* Pt2CuIn (space group P4/mmm, #123): MACE-MPA-0 (machine-learned potential) lowest optical-branch frequency at the BZ center (negative for an imaginary mode) 88.75 cm^-1
* Au (space group Fm-3m), at 8 GPa: r2SCAN mean density of states in a window of roughly ±0.2 eV centred on EF 0.262 states/eV per atom, average vF 14.43 10⁵ m/s, direction-averaged Drude plasma frequency 9.351 eV, bulk resistivity × MFP, directional mean 8.255 10⁻¹⁶ Ω m²; vs experimental value: Au (Fm-3m) at ambient pressure: plasma energy 9.06 eV (Drude fit to measured dielectric function)
* In2AlAs3 (space group I-4m2, #119): PBEsol calculated min. direct gap 0.266 eV
* ordered ZnS0.5Se0.5 (space group P-4m2, #115): GW (G0W0@PBE) calculated min. direct gap 2.672 eV
* GeO2 (space group I4_1/amd, #141): LDA (remark: doubtful: it includes the strain energy of another functional's geometry) energy relative to the rutile phase 90.12 meV per atom
* Ti2TaC3 (space group P-3m1, #164): PBEsol bulk resistivity at room temperature 15.4 uOhm cm
* β-LiPb: PET-OMAD-S (machine-learned potential) arithmetic mean of the Voigt and Reuss shear moduli 13.03 GPa, Young's modulus E in the Hill approximation 34.64 GPa, elastic modulus C11 50.46 GPa, elastic modulus C12 25.38 GPa, elastic modulus C44 13.37 GPa, Poisson's ratio (Voigt–Reuss–Hill average) 0.329
* CuAu-ordered In0.5Ga0.5P, +2% biaxial strain in the (001) plane: LDA calculated bandgap 0.85 eV; vs experimental value: unstrained In0.5Ga0.5P (alloy, F-43m): band gap 1.9 eV (295 K)
* Pt2Al3 (space group P-3m1, #164), +1.5% biaxial strain in the (0001) plane: PW91 volume 16.7 Å3/atom
* rhombohedral Al4C3 (space group R-3m), +0.8% uniaxial strain along [0001]: PBEsol bulk modulus B 162 GPa; vs experimental value: unstrained Al4C3 (R-3m): bulk modulus 233 GPa
* ordered NaI0.25Br0.75 (space group Pm-3m, #221): TPSS electron effective mass m* 0.32 m_e
* NiMo (space group Pm-3m): r2SCAN (remark: doubtful) average vF 3.369 10⁵ m/s